{"compound": "T′-Nd2CuO4", "space_group": "I4/mmm", "method": "B3LYP", "volume [Å^3/atom]": 14, "expt.": "volume = 13.57 Å³/atom (293 K, diffraction)"}
{"compound": "chalcopyrite ZnGeAs₂", "method": "PBE0", "Debye temp. [K]": 337, "expt.": "Debye temperature = 263 K (from elastic constants)"}
{"compound": "rock-salt YS", "space_group": "Fm3̄m", "method": "vdW-DF2", "longitudinal sound velocity [km s⁻¹]": 5.45, "transverse sound velocity [km s⁻¹]": 2.88, "Debye temp. [K]": 320, "expt.": "longitudinal speed of sound = 5.79 km/s (from the elastic constants, on a single crystal), transverse speed of sound = 3181 m/s (NaCl type, polycrystal), Debye temperature = 370 K (from elastic constants, calculated from measured sound velocities, sound velocity)"}
{"compound": "dimorphite (As4S3)", "space_group": "Pnma", "method": "HSE06+D3", "elastic tensor component C33 [GPa]": 20.5, "elastic tensor component C44 [GPa]": 11.3, "elastic tensor component C66 [GPa]": 9.6}
{"compound": "Cs₂AgBiCl₆ double perovskite", "space_group": "Fm3̄m", "method": "BLYP", "enthalpy of formation [eV atom⁻¹]": -1.4}
{"compound": "wurtzite CdS", "space_group": "P6₃mc", "method": "r2SCAN", "G_iso [GPa]": 16.9, "isotropic Young's modulus [GPa]": 46.4, "polycrystalline Poisson's ratio ν": 0.372, "elastic tensor component C11 [GPa]": 84.2, "elastic tensor component C12 [GPa]": 51.9, "elastic tensor component C13 [GPa]": 44.5, "expt.": "shear modulus = 15 GPa (hexagonal, 293 K, polycrystal average from single-crystal data), Young's modulus = 45 GPa, Poisson's ratio = 0.364 (isotropic average of measured elastic constants), C11 = 90.7 GPa, C12 = 52.08 GPa (wurtzite, single crystal, 300 K, adiabatic), C13 = 46.38 GPa (quoted from Bolef et al.)"}
{"compound": "ScSI", "space_group": "Pmmn", "method": "vdW-DF3-opt2", "theoretical E_gap [eV]": 1.5}
{"compound": "langbeinite Tl₂Cd₂(SO₄)₃", "method": "HSEsol", "theoretical direct band gap [eV]": 6.03}
{"compound": "K₃Ta₂AsS₁₁", "space_group": "Cc", "method": "r2SCAN", "enthalpy of formation [eV atom⁻¹]": -1.0}
{"compound": "VCo₃", "space_group": "P6₃/mmc", "method": "r2SCANh", "total magnetic moment per atom [μ_B/atom]": 0.6}
{"compound": "tetragonal CaWO₄", "system": "at the r2SCAN geometry", "method": "r2SCANh", "theoretical direct band gap [eV]": 5.46}
{"compound": "MgFe2O4", "space_group": "Imma", "method": "PBE+U", "remark": "in the model cell's axes, which needn't be the real crystal's", "elastic tensor component C11 [GPa]": 272, "elastic tensor component C12 [GPa]": 92.7, "elastic tensor component C13 [GPa]": 121, "elastic tensor component C33 [GPa]": 240, "elastic tensor component C44 [GPa]": 88.9, "elastic tensor component C66 [GPa]": 56.9}